DFT results

Q: What does PET-OMat-S (machine-learned potential) give for AgAuCdSiS4 (I-4)?
A: The volume is 23 Å^3/atom.

Task: estimate the r²SCAN+D3(BJ) result for LuOH (R-3m).
Answer: ΔHf -2.5 eV per atom

Task: estimate the PET-MAD-S 1.6 (machine-learned potential) result for MgCu2SiSeTe3 (Cm) (biaxially strained by +2.25% in the (001) plane) (remark: without LO-TO splitting).
Answer: highest-frequency Γ mode without LO–TO splitting 359 1/cm

Q: What does PBEsol give for Pt7Mg (Fm-3m) (remark: without LO-TO splitting)?
A: The highest-frequency Γ mode without LO–TO splitting is 282 1/cm.

Task: estimate the PBEsol result for MgGaAl (I4mm).
Answer: resistivity ρ at 300 K 9 μΩ·cm

Task: estimate the PBEsol result for Tl2CdPbBr6 (R3).
Answer: c33 23.92 GPa, c44 7.52 GPa, Poisson's ratio (Voigt–Reuss–Hill average) 0.395, speed of sound (longitudinal, polycrystalline) 2.333 km/s, aggregate shear-wave velocity VS 0.971 km/s and Debye temperature (elastic) 100.7 K

As measured, NiFe (alloy, Fm-3m) has a saturation moment per atom of 1.64 μB (magnetic induction).
Task: estimate the r2SCAN result for tetrataenite (NiFe).
Answer: net magnetization 1.8 μB/atom

Q: What does PBEsol give for TaNiGa (I4mm) (remark: without LO-TO splitting)?
A: The highest-frequency Γ mode without LO–TO splitting is 230 1/cm.

Task: estimate the r2SCAN result for Y3AlO (Pm-3m).
Answer: volume 21 Å^3/atom

Q: What does HISS give for strontium mononitride (C2/m)?
A: The volume is 22 Å^3/atom.

Q: What does r2SCAN give for In5N4P (R3m) (under an applied pressure of 5 GPa) (remark: without LO-TO splitting)?
A: The highest-frequency Γ mode without LO–TO splitting is 595 1/cm.

Task: estimate the LDA result for CoCuAu8 (Cmmm) (remark: not the ground state).
Answer: net magnetization 0.1 μB/atom